Simulation summary

RhNi2Ag in P3m1
functional: PW91
computed energy band gap: 0.00 eV

TaSbO5 in Pm
functional: GGA-PBEsol
hole effective mass (harmonic mean over directions): 1.973 m_e
isotropic shear modulus μ (Hill approximation): 68.09 GPa
VRH Young's modulus: 181.5 GPa
Poisson's ratio (Voigt–Reuss–Hill average): 0.333
longitudinal sound velocity vl (polycrystalline): 6.414 km/s

GeO8Si3 in C2/m, #12, +2% uniaxial strain along [001]
functional: GGA-PBEsol
a: 8.444 Å
cell length b: 5.474 Å
unit-cell parameter c: 4.355 Å
density ρ: 4.700 g/cm^3
average nearest-neighbour interatomic distance: 1.785 Å
minimum first-shell distance around Ge: 1.867 Å

Al2Ga2PSb3 in Pm, #6, +2.25% biaxial strain in the (001) plane
functional: GGA-PBEsol
softest optical mode frequency at q = 0 (negative if unstable): 44.02 1/cm

Ge3ZrO8 in I-42m
functional: MACE-MPA-0 (machine-learned potential)
E_f: -2.08 eV per atom

Au2FeNi4 in R-3m, #166
functional: GGA-PBE
D(E) averaged from about 0.2 eV below to about 0.2 eV above EF: 1.407 states/eV per atom
spin polarization ratio near the Fermi energy: -74.89 %
max. atomic spin moment ms: 2.861 μB

stannite Cu2GeHgS4, +2.25% biaxial strain in the (001) plane
functional: r²SCAN
a: 5.631 Å
unit-cell parameter c: 10.18 Å
density ρ: 5.439 g/cm^3
average nearest-neighbour interatomic distance: 2.315 Å
minimum first-shell distance around Hg: 2.594 Å
first-shell Hg bond distance (max.): 2.594 Å
experiment: unstrained Cu2GeHgS4 (stannite, I-42m): a = 5.49, c = 10.55 Å (300 K), density = 5.53 g/cm³ (300 K, X-ray)

C49 Si2Zr
functional: WC
D(E) averaged from about 0.2 eV below to about 0.2 eV above EF: 0.257 states/eV per atom

C3Ge2Pb3Sn2 in P3m1, #156
functional: MS2
remark: doubtful: it includes the strain energy of another functional's geometry
E_f: 0.92 eV per atom

MgPb2SeTe2 in P3m1, #156, at 3 GPa
functional: DFT-LDA
isotropic shear modulus μ (Hill approximation): 29.03 GPa
VRH Young's modulus: 75.86 GPa
elastic stiffness constant C11: 98.15 GPa
elastic stiffness constant C12: 39.09 GPa
elastic stiffness constant C13: 56.16 GPa
elastic stiffness constant C33: 90.80 GPa

hcp Cd in P6_3/mmc, #194
functional: LAK
volume per atom: 24.6 A^3/atom
experiment: volume = 21.59 Å³/atom (diffraction)

O5Pb2Sn2Te in I422, #97, at 2 GPa
functional: optB88-vdW
D(E) averaged from about 0.2 eV below to about 0.2 eV above EF: 0.183 states/eV per atom

cubic KNbO3, +2.4% uniaxial strain along [111], other dimensions held
functional: GGA-PBE
computed energy band gap: 1.45 eV

C11b NbSi2 in I4/mmm
functional: GGA-PBE
D(E) averaged from about 0.2 eV below to about 0.2 eV above EF: 0.314 states/eV per atom
mean Fermi speed: 6.737 10⁵ m/s

KPZn in P6_3/mmc, #194, +2% biaxial strain in the (0001) plane
functional: revPBE
volume per atom: 26.9 A^3/atom
experiment: unstrained KPZn (P63/mmc): volume = 24.48 Å³/atom (diffraction)

Ba2F2Fe2OS2 in I4/mmm, #139, -2.4% uniaxial strain along [001]
functional: GGA-PBEsol
mean lateral strain ε_lat: 0.570 %

zinc-blende BN
functional: r2SCAN+D3(BJ)-ATM
remark: without LO-TO splitting
highest phonon wavenumber at q = 0 (without LO–TO splitting): 1049 1/cm
experiment: highest zone-centre phonon = 1055 cm⁻¹ (zinc blende, UV Raman)

Hf2SSe2Te in P3m1, #156, P3m1 order with 30% unlike pairs
functional: GGA-PBE
remark: doubtful: it includes the strain energy of another functional's geometry
E_f: -1.31 eV per atom

MoN2V in P-6m2, #187
functional: GGA-PBE
volume per atom: 9.4 A^3/atom

ZnF2 in Pbcn
functional: GGA-PBE
softest optical mode frequency at q = 0 (negative if unstable): 110.3 1/cm
direction-averaged optical dielectric constant: 2.559
directionally averaged long-wavelength refractive index: 1.600
experiment: ZnF2 (rutile, P42/mnm): refractive index = 1.497 (single crystal)

GaSeTeTl in Fmmm, #69, +1.6% uniaxial strain along [100]
functional: HSE06@PBE
computed Eg (direct): 0.671 eV

Hg2SSe in R-3m, #166
functional: RPBE
computed energy band gap: 0.00 eV

Ge4Si2Ta3 in C222, #21
functional: r²SCAN
volume per atom: 15.5 A^3/atom

NbO6Zr2 in P-3m1, #164, +3.6% biaxial strain in the (0001) plane
functional: PET-OMat-S (machine-learned potential)
volume per atom: 11.4 A^3/atom